Calculated properties

Task: estimate the HSE06 hybrid DFT result for matlockite-type BaClF [P4/nmm].
Answer: calculated minimum direct energy gap 6.83 eV

Q: What does HSE06 hybrid DFT give for trigonal CsTa(PO4)2 [P-3m1]?
A: The calculated minimum direct energy gap is 4.92 eV.

Task: estimate the HSE06 hybrid DFT result for tetragonal AgCuZnGeTe4 [I-4].
Answer: calculated minimum direct energy gap 0.35 eV and calculated E_gap with SO coupling 0.10 eV

Task: estimate the HSE06 hybrid DFT result for tetragonal Zn2PI [I-42d].
Answer: calculated minimum direct energy gap 2.85 eV

Q: What does HSE06 hybrid DFT give for triclinic CaB4O6F2 [P-1]?
A: The calculated minimum direct energy gap is 7.99 eV.

Task: estimate the HSE06 hybrid DFT result for triclinic CuC6N2H16Br4 [P-1].
Answer: calculated minimum direct energy gap 2.17 eV

Task: estimate the HSE06 hybrid DFT result for SrSiN2 [Cmce].
Answer: calculated minimum direct energy gap 3.94 eV and calculated E_gap with SO coupling 3.81 eV
When SrSiN2 (P21/c) is measured, the optical gap is 4.2 eV (roughly, at an unstated temperature).

Task: estimate the HSE06 hybrid DFT result for Ba3Si4P6 [P21/m].
Answer: calculated minimum direct energy gap 1.08 eV and calculated E_gap with SO coupling 1.08 eV

Task: estimate the HSE06 hybrid DFT result for LiSrP [P63/mmc].
Answer: calculated minimum direct energy gap 2.17 eV

Task: estimate the HSE06 hybrid DFT result for Ca2P2S6 [P21/c].
Answer: calculated minimum direct energy gap 4.26 eV

Task: estimate the HSE06 hybrid DFT result for GaSnO3 [P-31m].
Answer: calculated minimum direct energy gap 2.92 eV

Q: What does HSE06 hybrid DFT give for orthorhombic K2RuO4 [Pnma]?
A: The calculated minimum direct energy gap is 2.63 eV.

Q: What does HSE06 hybrid DFT give for C2ONCl [P-1]?
A: The calculated minimum direct energy gap is 4.91 eV.

Q: What does HSE06 hybrid DFT give for Ge3Si [P-4m2]?
A: The calculated minimum direct energy gap is 1.18 eV.

Q: What does HSE06 hybrid DFT give for monoclinic Ra8Sb4O17 [Cm]?
A: The calculated minimum direct energy gap is 3.37 eV.

Q: What does HSE06 hybrid DFT give for tetragonal CaSeO4 [I41/a]?
A: The calculated minimum direct energy gap is 5.86 eV.